First-principles data

[HISS] MgY2Rh3 (space group P-3m1), (10-10) face, 8.1 Å film: calculated energy band gap = 0.00 eV
[LDA] AlB2-type ScB2 (space group P6/mmm): DOS near E_F (about ±0.4 eV) = 0.307 states/eV per atom
[N12] Tl2BiAsTe4 (space group P2/m), Sn_As, 1 in 4: substitution energy = -0.58 eV
[r²SCAN+rVV10] 2H-CuAlO2 (space group P6_3/mmc), Co_Cu, 1 in 8: net μ_spin per cell = 2 Bohr magnetons, largest local magnetic moment (spin contribution) = 1.913 Bohr magnetons
[PBEsol] In2PBi (space group I-42d): formation energy = -0.04 eV atom⁻¹
[r²SCAN+rVV10] Ag2SiSe3 (space group P21/c), (010) surface, 3.4 Å film (remark: doubtful: it includes the strain energy of another functional's geometry): surface energy = 0.36 J m⁻²
[HSE06] half-Heusler GdNiSb: largest local magnetic moment (spin contribution) = 6.917 Bohr magnetons
[SG4] orthorhombic V2O5 (space group Pmmn), (100) face, 8.8 Å film (remark: doubtful: it includes the strain energy of another functional's geometry): surface energy = 0.63 J m⁻²
[PBEsol] Mg3Pt4Cd (space group Fmmm): calculated energy band gap = 0.00 eV
[WC] CaRhSb2 (space group P4/nmm), (101) face, 7.9 Å film: vacuum work function = 4.25 eV
[TASK] NaOsO3 (space group Pnma), (100) face, 10.7 Å film: calculated energy band gap = 0.00 eV; vs experimental value: bulk NaOsO3 (Pnma): band gap 0.1 eV (extrapolated to 0 K, by optical conductivity)
[HISS] Rb2K2BeAs2, thin film exposing the (11-20) face, about 8 Å thick (on the ordered crystal's own axes), with Zn for the outermost Be: calculated E_g (direct) = 0.915 eV
[r²SCAN+D3(BJ)] Zr3TiTe8 (space group R-3m), sheet, 1 layer: mean distance to the closest neighbouring atom = 2.845 Å, out-of-plane distance between the outermost atoms = 3.586 Å, a-axis lattice constant = 7.895 Å
[SevenNet-l3i5 (machine-learned potential)] pyrochlore In2Ir2O7: Voigt-Reuss-Hill Poisson ratio ν_VRH = 0.304, longitudinal wave velocity of the polycrystalline aggregate = 5.540 km/s, aggregate shear-wave velocity V_S = 2.937 km/s, Debye temperature Θ_D from the average sound velocity = 430.2 K
[r²SCAN+SOC] CaLaN4 (space group C2), neutral N_i, 24-atom cell: DOS near E_F (about ±0.4 eV) = 0.435 states/eV per atom
[PBEsol] TiV6Mo5, (010) film, about 13 Å thick ({110} on the underlying cubic axes): DOS near E_F (about ±0.2 eV) = 1.131 states/eV per atom